{"compound": "ZnGaNO", "space_group": "Pmc21", "method": "GGA-PBEsol", "volume [Å³ per atom]": 11.6}
{"compound": "titanium orthosilicate", "space_group": "I-4", "system": "+2% biaxial strain in the (001) plane", "method": "SevenNet-0 (machine-learned potential)", "volume [Å³ per atom]": 21.1}
{"compound": "Ge2 Hf1 Ni2 Pd1", "space_group": "P4mm", "system": "+1% biaxial strain in the (001) plane", "method": "r²SCAN", "volume [Å³ per atom]": 14.8}
{"compound": "At4 Cs1 Fr3", "space_group": "Im-3m", "method": "HSE06", "volume [Å³ per atom]": 55.0}
{"compound": "C1 Hf4 N2", "space_group": "I-4m2", "method": "GGA-PBEsol", "volume [Å³ per atom]": 13.3}
{"compound": "Co5Ge", "space_group": "P2/m", "method": "r²SCAN", "volume [Å³ per atom]": 11.3}
{"compound": "Ga1 Mn2 Ti1", "space_group": "Fm-3m", "method": "r²SCAN", "remark": "doubtful", "volume [Å³ per atom]": 14.2}
{"compound": "Ge3 Pb1 Si2", "space_group": "P3m1", "method": "MS-B86bl", "volume [Å³ per atom]": 24.5}
{"compound": "open-framework elemental silicon (Si24)", "system": "-1% biaxial strain in the (010) plane", "method": "EDIP (force field)", "volume [Å³ per atom]": 22.1, "measured": "unstrained Si (Fd-3m): volume = 20.02 Å³/atom (diffraction)"}
{"compound": "R-niobia", "system": "-3% uniaxial strain along [001]", "method": "rVV10", "volume [Å³ per atom]": 14.1, "measured": "unstrained Nb2O5 (C2/m): volume = 14.64 Å³/atom (diffraction)"}
{"compound": "Ga4AsSb3", "space_group": "I-42m", "method": "PBEsol+D3", "volume [Å³ per atom]": 27.1}
{"compound": "ZrVMo", "space_group": "P3m1", "method": "optPBE-vdW", "volume [Å³ per atom]": 17.2}
{"compound": "Cs1 Se3 V1", "space_group": "C2221", "method": "HSE06", "volume [Å³ per atom]": 29.5}
{"compound": "K3AuI2", "space_group": "I4/mmm", "method": "r²SCAN", "volume [Å³ per atom]": 42.4}
{"compound": "Al1 B1 P2", "space_group": "Pmn21", "method": "r²SCAN", "volume [Å³ per atom]": 15.8}
{"compound": "Nb1 Pt6 Ti1", "space_group": "P4/mmm", "method": "GGA-PBEsol", "volume [Å³ per atom]": 15.1}
{"compound": "Ga1 H1 K1 P1", "space_group": "P3m1", "method": "PET-MAD-S 1.6 (machine-learned potential)", "volume [Å³ per atom]": 19.8}
{"compound": "Ge1 P1 W2", "space_group": "Cmm2", "method": "PET-OMAD-S (machine-learned potential)", "volume [Å³ per atom]": 14.4}
{"compound": "TaRuCu2", "space_group": "I4/mmm", "method": "r²SCAN", "volume [Å³ per atom]": 13.5}
{"compound": "Mn1 Sn1 Tl1", "space_group": "I4mm", "method": "r²SCAN", "remark": "doubtful: it relaxed to a cell whose proportions differ from the given one's by over 8%", "volume [Å³ per atom]": 24.0}
{"compound": "Co1 F6 Pt1", "space_group": "R-3", "system": "-1.6% biaxial strain in the (10-10) plane", "method": "GGA-PBEsol", "volume [Å³ per atom]": 12.2, "measured": "unstrained Co1 F6 Pt1 (R-3): volume = 12.46 Å³/atom (diffraction)"}
{"compound": "Cd3 Se4 Zn1", "space_group": "Amm2", "method": "SevenNet-0 (machine-learned potential)", "volume [Å³ per atom]": 29.6}
{"compound": "Ac1 K2 Sb1 Se4", "space_group": "P2/m", "method": "r²SCAN", "volume [Å³ per atom]": 32.1}
{"compound": "NiAs-type NbS", "space_group": "P63/mmc", "system": "-3% biaxial strain in the (10-10) plane", "method": "vdW-DF3-opt1", "volume [Å³ per atom]": 14.9, "measured": "unstrained NbS (P63/mmc): volume = 15.42 Å³/atom (diffraction)"}